First-principles data

## Ag1 Mo2 S6 Ta1 in Cmc2₁, No. 36
r2SCAN+rVV10 results
net magnetic moment: 0.00 μB per atom

## HfSn2O6 in P42/mnm
evGW0 results
calculated band gap: 4.88 eV

## Al1 B6 Ta2 in P6/mmm, No. 191
r²SCAN results
bulk modulus: 275 GPa

## Bi2 Ge2 S5 in P-3m1, No. 164
HSE results
calculated band gap: 0.98 eV

## C12 K1 Nb24 O8 in P-3m1, No. 164
r²SCAN results
mean surface energy of the equilibrium shape: 0.53 J/m²
share of the equilibrium shape on its main form of face: 80 %
flatness of the equilibrium shape: 8.65
elongation of the equilibrium shape: 1
sphericity of the equilibrium shape: 0.46

## La1 Ru4 Si4 Y1 in P4/nmm, No. 129
r²SCAN results
density: 7.18 g/cm³
energy above competing phases: 3 meV/atom
cohesive energy: 6.14 eV/atom
states at Fermi level: 0.44 per eV per atom

## Lu3InO6 in Ia-3
r²SCAN results
shear modulus: 67 GPa
Young's modulus: 178 GPa

## Ga3 Lu1 in P6₃/mmc, No. 194
r²SCAN results
formation energy: -0.49 eV per atom
measured: Ga3 Lu1 (Pm-3m): formation enthalpy -209 kJ/mol, or -0.541 eV/atom (high-temperature direct synthesis calorimetry)

## Ga1 Ni2 Sn2 in P-3m1, No. 164
r²SCAN results
formation energy: -0.10 eV per atom

## SrMn3GaAl7Te16 in P1
HSE results
formation energy: -0.66 eV per atom

## Ba2 O7 Sr1 Ti2 in I4/mmm, No. 139, (001) facet
r2SCAN+rVV10 results
ionization potential: 3.41 eV

## SrRhAl4 in Cmcm, (061) surface
r²SCAN results
remark: perhaps lowered by a distortion
surface energy: 0.95 J/m²

## Ir1 O2 in Pa-3, No. 205, (100) facet
r²SCAN results
work function: 5.51 eV

## N8 O2 Ti9 in C2/m, No. 12, (10-3) facet
r²SCAN results
work function: 2.96 eV

## Ac4 Rb1 S2 Sb3 in R3m, No. 160
r2SCAN+rVV10 results
net magnetic moment: 0.00 μB per atom

## Hf2 N2 Po1 in C2/c, No. 15
HSEsol results
calculated least direct gap: 1.43 eV
calculated band gap with spin-orbit coupling: 0.98 eV
density: 10.62 g/cm³
energy above competing phases: 57 meV/atom

## C5 Cr2 Ta5 in I4/mmm, No. 139
r²SCAN results
volume: 11.5 Å³ per atom

## La1 Tc27 Ti26 in Pm-3m, No. 221
r²SCAN results
volume: 14.9 Å³ per atom

## Si3 Y5 in I4/mcm, No. 140
r²SCAN results
formation energy: -0.72 eV per atom

## Au3 Ni1 Pb4 Y4 in P-43m, No. 215
r²SCAN results
volume: 25.3 Å³ per atom

## TlSrHfSbO6 in F-43m
r²SCAN results
density-of-states mass of the electrons: 0.89 mₑ
density-of-states mass of the holes: 6.45 mₑ
electrons' least distance to the next band, among the states near their edge: 1.75 eV
electron mass in the lightest direction: 0.44 mₑ
electron mass in the heaviest direction: 0.44 mₑ
distance from the electrons' edge to the other spin's: 0.00 eV

## As5 Si5 Ti4 W1 in P4/n, No. 85, (001) facet
r²SCAN results
work function: 5.07 eV

## Pd1 Zn1 in Pnma, No. 62
r²SCAN results
density: 10.03 g/cm³
energy above competing phases: 105 meV/atom
cohesive energy: 3.28 eV/atom
states at Fermi level: 0.32 per eV per atom

## Nb2 Ni9 Ta1 in I4/mmm, No. 139
r²SCAN results
formation energy: -0.30 eV per atom